Simulation summary

Ac3CBi (space group #62) / DFT (r2SCAN) / density ρ 9.24 g/cm3 / E_hull (compound itself excluded from the hull) 114 meV/atom / cohesive energy per atom 4.58 eV atom⁻¹
lutetium cobaltite perovskite (space group #62) / DFT (r2SCAN) / elastic shear modulus 114 GPa / modulus of elasticity 294 GPa
Nb3GaSi5 (space group #152) / DFT (r2SCAN) / resistivity scaling figure of merit ρ0 × λ 28.9 10⁻¹⁶ Ω m² / ρ × λ (best axis) 23.7 10⁻¹⁶ Ω m² / ρλ along the worst axis 32.6 10⁻¹⁶ Ω m² / current spin polarization P (majority minus minority) 0.00 %
alpha-lead monoxide (space group #129) / r2SCAN+rVV10 / V/N 19.9 Å3/atom [observed: volume 19.68 Å³/atom (77 K, diffraction)]
CaMgCd2S4 (space group #7) / hybrid DFT (HSE06) / computed E_gap 3.34 eV
OsNb8Mo3O32 (space group P1) / hybrid DFT (HSE06) / computed E_gap 1.60 eV
Pd5GaAs (space group P4/mmm) / DFT (r2SCAN) / computed E_gap 0.00 eV
La4SnSb2 (space group I-42d) / DFT (r2SCAN) / V/N 33.4 Å3/atom
Sm3Sc(HO2)(SeO4)4(OH)3·4H2O (space group #1) / r2SCAN+rVV10 / elastic shear modulus 25 GPa / modulus of elasticity 65 GPa
Nb4Al4Si2C9 (space group #164) / DFT (PBEsol) / formation energy from the elements -0.29 eV atom⁻¹
AgBi2Te4 (space group C2/m) / DFT (r2SCAN) / formation energy from the elements -0.16 eV atom⁻¹
MnCo4Ga3 (space group Pmmm) / DFT (r2SCAN) / B0 170 GPa
Cs2AgYBr4Cl2 (101) surface (space group #139) / r2SCAN+rVV10 / surface energy 0.27 J/m²
YSbCl3 (space group #147) / hybrid DFT (HSE06) / computed E_gap 1.46 eV
NiPt3Be2 (space group #123) / DFT (r2SCAN) / B0 230 GPa
ZnGe2S2Br2 (space group Pm) / DFT (r2SCAN) / magnetization M 0.00 μ_B/atom
behierite (tantalum borate) / PBE0 / Eg^PBE0 6.03 eV
Hf2TlB3 (space group #164) / DFT (r2SCAN) / V/N 13.4 Å3/atom
gallia (space group #164) / r2SCAN+rVV10 / density ρ 5.76 g/cm3 / E_hull (compound itself excluded from the hull) 174 meV/atom / cohesive energy per atom 4.90 eV atom⁻¹ [observed: Ga2O3 (C2/m): cohesive energy 4.94 eV per atom (heats of formation); Ga2O3 (α, R-3c): density 6.48 g/cm³ (293 K)]
cadmium metaarsenate (space group #193), H interstitial / a hydrogen-like model (on r2SCAN+rVV10's band mass) (remark: a hydrogen-like estimate) / depth of the deepest CTL from the closest band edge (DD-RSH-CAM functional) 0.04 eV / interstitial H donor level below the CBM (DD-RSH-CAM) 0.04 eV
LaNiGa (space group #129) / DFT (PBEsol) / density ρ 7.22 g/cm3 / E_hull (compound itself excluded from the hull) 46 meV/atom / Fermi-level density of states 0.78 per eV per atom
Sr(NO3)2 (space group Pa-3) / DFT (PBEsol) / magnetization M 0.00 μ_B/atom
CePd3S4 (space group #223) / DFT (r2SCAN) / density ρ 6.41 g/cm3 / E_hull (compound itself excluded from the hull) -51 meV/atom / cohesive energy per atom 4.62 eV atom⁻¹ / Fermi-level density of states 0.48 per eV per atom
Ti6N5 (space group P63/mcm) / DFT (r2SCAN) / density ρ 5.16 g/cm3 / E_hull (compound itself excluded from the hull) 176 meV/atom / cohesive energy per atom 6.41 eV atom⁻¹ / Fermi-level density of states 0.48 per eV per atom